Calculations on cesium potassium silver antimonide (CsK<sub>2</sub>Ag<sub>3</sub>Sb<sub>2</sub>) (R-3m) with r²SCAN+D3(BJ)-ATM (remark: doubtful: it includes the strain energy of another functional's geometry) yield a formation energy of -0.4 eV/atom.

With DFT (LDA), we obtain for Cu<sub>2</sub>GaBTe<sub>2</sub>Se<sub>2</sub> (C2) a volume of 21 Å³/atom.

Calculations on rubidium ruthenium oxide (Rb<sub>4</sub>RuO<sub>4</sub>) (C2/m) with DFT-HSE06 (remark: without LO-TO splitting) yield a highest zone-center phonon frequency of 717 cm-1.

Calculations on the Sr-Zr-Co compound SrZrCo<sub>2</sub> (P4/mmm) with DFT-PBEsol yield a density of states within about 0.2 eV of the Fermi level of 0.756 states/eV per atom, a mean Fermi velocity of 2.364 10⁵ m/s, a spin polarisation near the Fermi level of -6.05 % and a largest spin moment on one atom of 0.283 μB.

With DFT-PBEsol, we obtain for KZn2GaSe4 (I-4) a formation energy of -0.6 eV/atom.

Calculations on lanthanum silver oxide (LaAgO) (P4/nmm) with DFT-HSE06 yield a formation energy of -2.0 eV/atom.

With DFT-PBEsol, we obtain for Cs<sub>2</sub>SeCl<sub>4</sub>Br<sub>2</sub> (I4/mmm) (ε<sub>biax</sub> = -3% in the (001) plane) an energy relative to the unstrained cell of 3.915 meV/atom and a mean in-plane stress, positive in tension of -0.720 GPa.

Calculations on Cu7Si (Fm-3m) with r²SCAN+rVV10 yield a volume of 11 Å³/atom.

With rMS-RPBEl, we obtain for lanthanum gold selenide (LaAuSe<sub>2</sub>) (C2/m) (ε<sub>biax</sub> = -3% in the (001) plane) a volume of 31 Å³/atom.

With DFT-PBEsol, we obtain for CsCu2VS4 (Ama2) a mean electron effective mass of 3.02 m_e.

Calculations on BaSbO3 (R-3) (-0.75% biaxial strain in the (11-20) plane) with DFT-PBEsol yield a lowest optical phonon at the zone centre (negative if imaginary) of 39.97 cm⁻¹.

Calculations on scandium niobium oxide (ScNbO<sub>4</sub>) (C2/m) with MS-PBEl yield a hole mass (harmonic mean over directions) of 6.050 m_e.

With PBE0, we obtain for ordered Sn<sub>0.6</sub>Si<sub>0.3</sub>Ge<sub>0.1</sub> (R3m) (under an applied pressure of 1.5 GPa) a calculated smallest direct gap of 0.858 eV.

With LAK, we obtain for ordered In<sub>0.2</sub>Al<sub>0.8</sub>P (R3m) (remark: doubtful: it includes the strain energy of another functional's geometry) a formation energy of -0.7 eV/atom.

Calculations on Ca3SiO (Imma) with MACE-MPA-0 (machine-learned potential) yield a volume of 22 Å³/atom. In experiments on Ca3SiO (Pnma), the volume is 20.98 Å³/atom (diffraction).

Calculations on cesium lead hydride (Cs<sub>2</sub>PbH<sub>4</sub>) (I4/mmm) with DFT-r2SCAN yield a hole mass (harmonic mean over directions) of 0.035 m_e.